CaInI3 (space group R3m) | rev-vdW-DF2 | theoretical minimum direct band gap 3.386 eV
rhombohedral Li3MoO3Cl3 (space group R3) | DFT-HSE06 | average volume per atom 15.1 A^3/atom
rhombohedral KNaBeGeCl6 (space group R3) | DFT-PBEsol | formation enthalpy -1.45 eV/atom
trigonal ordered Cd0.5Zn0.5S (space group P3m1) | DFT-PBEsol | theoretical minimum direct band gap 1.285 eV
Ta2Co2Al (space group P4/mbm), +3% biaxial strain in the (001) plane | DFT-PBEsol | ⟨σ∥⟩ (tension positive) 7.280 GPa
Mn2Ni2Au (space group P4/mbm) | DFT-r2SCAN | DOS near EF (about ±0.2 eV) 0.515 states/eV per atom | spin polarization P close to the Fermi level -26.57 % | highest spin moment of any atom 3.692 μ_B
orthorhombic Sc4S (space group Cmce) | DFT-PBEsol | average volume per atom 22.2 A^3/atom
monoclinic Fe2S3N (space group C2/m), C2/m order with 0% unlike pairs | PET-OMat-S (machine-learned potential) | total energy with respect to the Pm-ordered phase 29.85 meV per atom
Co3AuAl4 (space group P3m1) | DFT-HSE06 (remark: doubtful: it includes the strain energy of another functional's geometry) | formation enthalpy -0.09 eV/atom
cubic CaRh2 (space group Fd-3m) | BLYP | DOS near EF (about ±0.2 eV) 1.179 states/eV per atom
cubic ordered CoSi1.5Ge0.5 (space group Pn-3m) | MS-PBEl | DOS near EF (about ±0.4 eV) 0.326 states/eV per atom
hexagonal GdCu2Al3 (space group P6/mmm) | r2SCAN+SOC | DOS near EF (about ±0.2 eV) 0.244 states/eV per atom | highest spin moment of any atom 6.820 μ_B | maximum absolute local orbital moment 0.007 μ_B
rhombohedral BaSr2CaHf2Ti2O12 (space group R3m) | DFT-r2SCAN | direction-averaged hole mass mh (harmonic mean) 1.355 mₑ
monoclinic RuCo2Ni (space group Cm) | DFT-PBEsol | magnetization M 0.73 Bohr magnetons per atom
cubic HgSnBi2 (space group Fm-3m), at 4.5 GPa | DFT-r2SCAN | average volume per atom 26.8 A^3/atom
Cu7Sn3 (space group C2/m), +3% uniaxial strain along [001] | DFT-PBEsol (remark: doubtful: the k-mesh, or the interpolation on it, may be too coarse) | ΔE vs. the undeformed cell 0.607 meV per atom | uniaxial stress σ (positive in tension) 0.195 GPa
monoclinic In6O3N2 (space group C2/m) | DFT-r2SCAN | D_calc 7.627 g/cm^3 | average nearest-neighbor distance 2.313 Å | a 5.784 Å | lattice parameter b 10.26 Å | lattice constant c 5.719 Å | conventional unit cell angle β 101.1 °
trigonal Hf2SnS5Se (space group P3m1) | N12-SX | theoretical minimum direct band gap 2.347 eV | median photon energy hν for optical transitions 6.095 eV
Fe2IrAl3 (space group P4/mmm) | PET-OMat-S (machine-learned potential) | softest optical mode frequency at q = 0 (negative if unstable) 121.3 cm⁻¹
monoclinic ordered Hf0.5Ti0.5Te2 (space group C2/m) | PET-OMat-S (machine-learned potential) (remark: doubtful: it includes the strain energy of another functional's geometry) | formation enthalpy -0.75 eV/atom
monoclinic Pd3Au8 (space group C2/m) | SevenNet-0 (machine-learned potential) | average volume per atom 17.4 A^3/atom
hexagonal CHBr3 (space group P6_3), at 8 GPa | HSE06+D3 (remark: doubtful) | direction-averaged hole mass mh (harmonic mean) 0.756 mₑ
C7H6N4S (space group P-1), at 1.5 GPa | rVV10 | average volume per atom 9.7 A^3/atom [experimental value: C7H6N4S (P-1) at ambient pressure: volume = 11.13 Å³/atom (100 K, diffraction)]
tetragonal MgAc2O4 (space group I4/mmm) | DFT-r2SCAN | effective mass of electrons 0.49 mₑ